SrAu2Ga (C2/m), on the lattice of SrCu2Ga; HISS; density of states N(E) averaged over approximately E_F ± 0.2 eV 0.365 states/eV per atom; ⟨v_F⟩ 9.001 10⁵ m/s
BaNNa (I4mm, no. 107); HSE06; electron band mass 0.22 m₀
Ni3Pd (Fmmm, no. 69); optPBE-vdW; magnetization M 0.57 μB/atom [measured: Ni0.75Pd0.25 (alloy, Fm-3m): saturation moment per atom = 0.59 μB]
Sc2TeS (P63/mmc), -3.6% biaxial strain in the (0001) plane; PBEsol; bulk resistivity at room temperature 18.3 μΩ·cm
Hf2Sb3Sn (P-4m2, no. 115), +2.25% (100) biaxial strain, out-of-plane dimension fixed; PBEsol (remark: without LO-TO splitting); ω_max(Γ) 191 cm⁻¹
AuBaNaSeTe (P2, no. 3), ε = -2.4% along [010], all other strain components zero; MACE-MPA-0 (machine-learned potential); strain energy 2.264 meV/atom; uniaxial stress (tension positive) -0.917 GPa
CsS2Sc (P63/mmc, no. 194); r2SCAN+D3(BJ)-ATM; total (electronic + ionic) dielectric constant 13.4
fcc Ca (Fm-3m), -1.5% uniaxial strain along [111]; PBEsol; bulk resistivity × MFP, basal plane 12.66 10⁻¹⁶ Ω m²; ρ_0 × λ (∥ c) 12.90 10⁻¹⁶ Ω m²; strain energy 0.933 meV/atom; uniaxial stress (tension positive) -0.517 GPa
Pd5PtTa4 (Cmmm, no. 65); vdW-DF2; density of states N(E) averaged over approximately E_F ± 0.4 eV 0.756 states/eV per atom; E_mix (ref. Ta2Pd3 and Ta2Pt3, both I4/mmm) -24.28 meV/atom
Ga2BNP2 (Cm); HSE06; volume 14.1 Å³ per atom
D019 Ir3Mo; rMS-RPBEl; heat of formation -0.36 eV atom⁻¹
Bi2BrO4Tm (P4/mmm, no. 123), +1.5% (001) biaxial strain, out-of-plane dimension fixed; r²SCAN; magnetization M 0.25 μB/atom
BaP2Ta2 (I4/mmm, no. 139), at the lattice parameters of BaV2P2; LDA; density of states N(E) averaged over approximately E_F ± 0.2 eV 0.352 states/eV per atom
PtAlO4 (Cmmm); RPA@r2SCAN; heat of formation -1.58 eV atom⁻¹
BaSr2Zn (P4/mmm, no. 123); BLYP; density of states N(E) averaged over approximately E_F ± 0.2 eV 1.237 states/eV per atom; ⟨v_F⟩ 2.981 10⁵ m/s
GaIrRhZn (F-43m, no. 216), +3% (110) biaxial strain, out-of-plane dimension fixed; HSE06; computed bandgap energy 0.00 eV
Al2RhRu (P4/mmm, no. 123); HSE06; density of states N(E) averaged over approximately E_F ± 0.2 eV 0.202 states/eV per atom; ⟨v_F⟩ 10.83 10⁵ m/s
Ag2Au3In (P-6m2, no. 187); r²SCAN; density of states N(E) averaged over approximately E_F ± 0.2 eV 0.256 states/eV per atom
Hf5In2Ti (C222, no. 21); HSE06 (remark: doubtful: the average over energy may be far from the value at the Fermi level itself, and can even change the other way); density of states N(E) averaged over approximately E_F ± 0.4 eV 0.624 states/eV per atom
CsLaTe2 (R3m, no. 160), uniaxial strain ∥ [11-20]: +1.2%; PBEsol; computed bandgap energy 1.62 eV
AlBGaInP4 (I-4, no. 82); HSE06 (remark: doubtful: it includes the strain energy of another functional's geometry); E_mix (ref. Ga2AlBP4 and In2AlBP4, both I-42m) 5.454 meV/atom
CGaSc2Zr (P4/mmm, no. 123); HSE06 (remark: doubtful: it includes the strain energy of another functional's geometry); heat of formation -0.78 eV atom⁻¹
Ga5YZn (P4/mmm, no. 123); HSE06; volume 19.2 Å³ per atom
MgO3Zn2 (P3m1, no. 156), +3% (0001) biaxial strain, out-of-plane dimension fixed; r²SCAN; ⟨d_NN⟩ 2.001 Å; shortest Zn–neighbor distance in the first coordination shell 2.001 Å; first-shell Zn bond distance (max.) 2.025 Å